Computed values

At the r2SCAN level, Sn$_2$Ga$_2$In$_3$ in C2/m, monoclinic shows a shortest interatomic distance of 2.668 angstrom.

At the G0W0+BSE level, KHS in Pmc2$_1$, orthorhombic shows a median photon energy of the optical transitions of 8.793 eV.

According to HSE06, chalcopyrite SnZnSb$_2$ has a computed largest E$_g$ near the Fermi energy of 0.580 eV and a computed energy separation between the highest filled and lowest empty states of 0.580 eV. When it is measured, the band gap is 0.4 eV.

At the PBEsol level, a (11-20) slab of ZnCo$_3$ in R-3m, rhombohedral (7.5 Å film) shows an average DOS within approximately ±0.2 eV of the Fermi level of 0.958 states/eV per atom, a DOS spin polarization near E$_F$ of -64.53 % and a maximum local spin moment of 1.850 μB.

At the MS1 level, MnNi2S6 in C2/m shows a maximum local spin moment of 2.931 μB.

According to GFN1-xTB (tight binding), a neutral Se-on-W antisite (next to 2 S and 4 Se) in W2Mo3S4Se6 in Cm (30-atom cell) (remark: doubtful: it relaxed to a cell whose proportions differ from the given one's by over 8%) has a computed largest E$_g$ near the Fermi energy of 0.477 eV and a computed energy separation between the highest filled and lowest empty states of 0.263 eV.

According to PBEsol, Sn$_2$Ag$_4$Ba$_2$SeS$_5$Te$_2$ in P1, triclinic has a V/N of 26.8 Å³/atom.

According to PBEsol+D3(BJ), v$_{\mathrm{O}}^{0}$ (4-fold site) in argyrodite Li$_6$PO$_5$Br (52-atom cell) has a computed largest E$_g$ near the Fermi energy of 4.785 eV and a computed energy separation between the highest filled and lowest empty states of 4.785 eV.

At the HSE06 level, v$_{\mathrm{Cd}}^{0}$ in cubic CdCsCl$_3$ (40-atom cell, from the pure elements) (remark: doubtful: it includes the strain energy of another functional's geometry) shows a defect formation enthalpy ΔH$_f$ of 6.33 eV.

At the r2SCAN level, AuCs$_2$P in Cmcm, orthorhombic shows a hole effective mass (harmonic mean over directions) of 0.820 m₀, a modulus of rigidity (Hill average) of 5.81 GPa, a Young's modulus (Voigt–Reuss–Hill average) of 15.84 GPa, a Poisson's ratio (Voigt–Reuss–Hill average) of 0.363, a polycrystalline longitudinal elastic wave velocity v$_l$ of 2.157 km s⁻¹ and a polycrystalline transverse sound velocity of 1.000 km s⁻¹.

At the HSE06 level, CsI$_4$ in P2$_1$/c, monoclinic shows a computed E$_g$ (direct) of 2.690 eV.

According to PBEsol, a (100) slab of CrW$_2$V$_5$ in I4/mmm, tetragonal (4.2 Å film) has a work function of 4.75 eV.